Computed values

* FePd3Cu [Cmcm], (100) surface, 7.8 Å film: EAM (force field) surface formation energy 1.7 J m-2
* Mg2ZnO3, (001) film, about 13 Å thick ({100} on the underlying cubic axes), with Cu for the outermost Zn: r²SCAN WF 5.4 eV
* Y6P5As [C2/m], neutral P vacancy (site 1 of 3), 36-atom cell, from the pure elements: HSE (remark: doubtful: it includes the strain energy of another functional's geometry) formation energy E$_f$ 3.4 eV
* ZrGe2Si3N8 [Imm2], C substituting for N (next to 1 Ge and 3 Si), 1 in 16: SCAN+rVV10 net μ$_{spin}$ per cell 1 μ_B, maximum site-projected spin moment 0.288 μ_B
* hexagonal GaInO$_3$ [No. 194], Fe$_\text{In}$, 1 in 6: GGA-PBEsol net μ$_{spin}$ per cell 4.997 μ_B, maximum site-projected spin moment 4.042 μ_B
* ordered Zr$_{0.6}$Ti$_{0.4}$N [No. 71]: PET-MAD-S 1.6 (machine-learned potential) bulk modulus B$_0$ 225 GPa
* tetragonal scheelite BiVO4 [I41/a], Cd substituting for V, 1 in 4: DFT-LDA net μ$_{spin}$ per cell 0.921 μ_B, maximum site-projected spin moment 0.208 μ_B
* tin(II) sulfide [No. 19], (001) surface, 19.4 Å film: GGA-PBEsol theoretical bandgap energy 0.5 eV; vs experiment: bulk SnS (Pnma): band gap 1.06 eV (single crystal, 300 K, indirect, XPS and IPES)
* Rb2K2CdBi2 [R-3m], Tl substituting for Cd, 1 in 4: PET-MAD-S 1.6 (machine-learned potential) energy of substitution 0.7 eV
* In7N6As [P1], neutral In vacancy (site 5 of 7), 28-atom cell: HSE DOS within ~0.4 eV of E$_F$ 0.200 states/eV per atom
* GaGeY [No. 156], (11-20) surface, 8.2 Å film: GGA-PBEsol DOS within ~0.2 eV of E$_F$ 0.429 states/eV per atom
* CoSiY [No. 129], (100) surface, 3.9 Å film: DFT-LDA (remark: doubtful: it includes the strain energy of another functional's geometry) surface formation energy 1.9 J m-2
* Ba8AgAs5 [I-4], Ge substituting for As (site 1 of 2), 20% Ge: r2SCAN+D3(BJ) net μ$_{spin}$ per cell 1 μ_B
* Ni$_2$Pd [No. 164], (0001) surface, 12.4 Å film: r²SCAN surface formation energy 1.2 J m-2
* ordered CdSe$_{0.75}$Te$_{0.25}$ [No. 160], Br$_\text{Se}$ (site 3 of 3), 1 in 12: HSE theoretical max. energy gap near E$_F$ 0.661 eV, theoretical occupied-unoccupied gap 0.000 eV
* C$_5$Ta$_2$Zr$_3$ [No. 12], (100) surface, 4.7 Å film: MACE-MPA-0 (machine-learned potential) surface formation energy 3.7 J m-2
* GeLa$_6$Se$_5$ [No. 12]: SOGGA DOS within ~0.4 eV of E$_F$ 0.515 states/eV per atom
* BaSrO4 [Cmmm]: RPA@r2SCAN BaO$_2$–SrO$_2$ mixing energy (I4/mmm endmembers as reference) 35.01 meV/atom
* Cd$_2$Sr [No. 74]: r²SCAN length of lattice vector a 5.090 Å, b 8.094 Å, length of lattice vector c 8.448 Å, calculated density 5.963 g/cm^3, mean nearest-neighbor separation 3.110 Å, shortest nearest-neighbor distance 2.926 Å; vs experiment: a = 5.046, b = 8.008, c = 8.451 Å (diffraction, on the paper's own axes)
* Au$_2$InSb [No. 6]: RPA@r2SCAN (remark: doubtful: it includes the strain energy of another functional's geometry) AuSb–AuIn mixing energy (P21/m endmembers as reference) 5.431 meV/atom
* rock-salt TaC [Fm-3m], Fe substituting for Ta, 1 in 16: HSE (remark: doubtful) net μ$_{spin}$ per cell 4.19 μ_B
* ordered Sc$_{0.375}$In$_{0.375}$Ga$_{0.25}$N [No. 12], Vac$_\text{N}^{0}$ (site 1 of 5), 48-atom cell, from the pure elements: HSE (remark: doubtful: it includes the strain energy of another functional's geometry) formation energy E$_f$ 2.7 eV
* ordered Na$_{0.25}$Li$_{0.75}$S [No. 21]: GGA-PBEsol volume per atom 22 Å3/atom
* Pd$_7$Si$_2$Sr$_3$ [No. 12]: r²SCAN DOS within ~0.4 eV of E$_F$ 0.375 states/eV per atom
* gallium orthovanadate [No. 63], (110) surface, 13.8 Å film: vdW-DF-C09 theoretical bandgap energy 0.4 eV
* Al$_2$Au$_4$Sr$_3$ [No. 12], (010) surface, 9.1 Å film: GGA-PBEsol surface formation energy 0.9 J m-2
* Cd3HgS2Te2 [P3m1]: GGA-PBEsol bulk modulus B$_0$ 48 GPa
* Zr2NiZn3 [P63/mmc], (10-10) surface, 13.2 Å film: HISS (remark: doubtful: it includes the strain energy of another functional's geometry) surface formation energy 1.7 J m-2
* CuLi$_5$O$_4$ [No. 12], (100) surface, 4.5 Å film: GGA-PBEsol ionization potential (IP) 5.4 eV
* hexagonal C40 titanium disilicide: r²SCAN length of lattice vector a 4.705 Å, length of lattice vector c 6.561 Å, calculated density 4.121 g/cm^3, mean nearest-neighbor separation 2.564 Å, shortest nearest-neighbor distance 2.553 Å; vs experiment: TiSi2 (Fddd): density 4.08 g/cm³ (X-ray density, X-ray diffraction); TiSi2 (P6422): a = 4.71, c = 6.53 Å (film, convergent-beam electron diffraction with pattern matching)
* Cs2TaOCl5 [I4mm], neutral Cs vacancy, 36-atom cell: r²SCAN net μ$_{spin}$ per cell 1 μ_B, maximum site-projected spin moment 0.205 μ_B
* TaNb3O10 [P1], neutral Nb vacancy (site 2 of 3), 28-atom cell: GGA-PBEsol net μ$_{spin}$ per cell 1 μ_B, maximum site-projected spin moment 0.375 μ_B